Calculated properties

- ErPdBi [No. 216]: GGA-PBEsol E_f -1.0 eV/atom
- monoclinic cerium phosphate: PBE0 E_f -3.2 eV/atom [lab value: formation enthalpy -1964 kJ/mol (powder, 298 K, oxide melt solution calorimetry)]
- Tm2ZnS4 [No. 62]: rVV10 (remark: 4f levels left out) calculated E_g^dir 2.31 eV [lab value: band gap 3.6 eV (olivine type)]
- K4Ge(P2S6)2 [No. 15], lattice parameters and atomic positions from r2SCAN+rVV10: HISS calculated E_g^dir 3.68 eV
- BeAl6O10 (beryllium hexaaluminate) [No. 14]: RPBE V/N 9 Å³ per atom
- B4C (boron carbide) [No. 8]: GGA-PBEsol longitudinal elastic wave velocity 14.1 km s⁻¹, transverse sound velocity 8.77 km s⁻¹, T_Debye 1485 K [lab value: B4C (R-3m): longitudinal speed of sound 14.3 km/s, transverse speed of sound 8.897 km/s (polycrystal, ultrasonic); B4C (rhombohedral, R-3m): Debye temperature 1300 K]
- Na2CdGe2Se6 [No. 9], lattice parameters and atomic positions from r2SCAN+rVV10: r2SCAN with spin-orbit coupling calculated VBM–CBM gap 1.9 eV
- PtPb [P63/mmc]: revPBE E_f -0.2 eV/atom [lab value: formation enthalpy -69.39 kJ/mol (high-temperature direct synthesis calorimetry)]
- rock-salt PbSe [Fm-3m]: AM05 (remark: without LO-TO splitting) top zone-centre optical mode 43 1/cm [lab value: zone-centre TO phonon 5.4 meV (far-infrared reflection)]
- AlSb (aluminum antimonide): revPBE+D3 electronic part of the relative permittivity (ε_el) 11.3 [lab value: electronic permittivity 10 (300 K)]
- body-centered cubic sodium: LAK elastic modulus C33 8.7 GPa, elastic modulus C44 6.2 GPa, elastic modulus C66 6.2 GPa [lab value: C44 4.2 GPa (300 K)]
- cubic Laves phase ZrCo2: r2SCANh net magnetic moment μ 0.7 μ_B/atom
- YCo3B2 [No. 191]: r2SCAN+D3 longitudinal elastic wave velocity 7.35 km s⁻¹, transverse sound velocity 4.38 km s⁻¹, T_Debye 656 K [lab value: Debye temperature 573 K (calorimetric, specific heat)]
- hcp Dy [P63/mmc]: RPBE (remark: 4f moments left out) spin magnetic moment of Dy 0.00 μ_B [lab value: ordered moment 10 μB (hcp, for Dy, approximate)]
- CsCl-type thallium bromide: HSEsol V/N 30 Å³ per atom [lab value: volume 31.52 Å³/atom (diffraction)]
- hexagonal magnesium diboride: revTPSS (remark: without LO-TO splitting) top zone-centre optical mode 687 1/cm
- Ni2P (dinickel phosphide) [No. 189]: PBE+U unit-cell parameter a 5.938 Å, lattice parameter c 3.572 Å [lab value: a = 5.85, c = 3.37 Å (Fe2P type)]
- Tl2Hg3Te4 [C2/c]: r2SCAN+rVV10 atomization energy per atom 2.12 eV/atom
- Bi7O5F11 [No. 5], r2SCAN-optimized structure: HISS calculated E_g^dir 5.89 eV [lab value: band gap 4.05 eV (UV-vis diffuse reflectance)]
- AlI3 (aluminum iodide) [No. 14]: GGA-PBEsol unit-cell parameter a 9.626 Å, cell length b 6.143 Å, lattice parameter c 11.870 Å, unit-cell angle β 107.82 deg
- szomolnokite (FeSO4·H2O): r2SCAN+D4 V/N 10 Å³ per atom [lab value: volume 10.12 Å³/atom (193 K, diffraction)]
- alpha-sodium iridate: BLYP spin magnetic moment of Ir 0.45 μ_B [lab value: ordered moment 0.22 μB (single crystal, for Ir, single-crystal neutron diffraction)]
- KPb2Cl5 (potassium lead chloride) [No. 14]: HSEsol (remark: it relaxed far from the starting structure) isotropic modulus of rigidity 12.2 GPa, isotropic Young's modulus 31.5 GPa, isotropic Poisson's ratio 0.294, elastic modulus C11 45.4 GPa, elastic modulus C12 19.2 GPa, elastic modulus C13 20.7 GPa [lab value: shear modulus 14.3 GPa (G66, approximate), Young's modulus 27 GPa (single crystal, E3, along axis 3, approximate)]
- CdSb (cadmium antimonide) [No. 61]: revPBE E_f -0.1 eV/atom [lab value: formation enthalpy -15.1 kJ/mol (298 K)]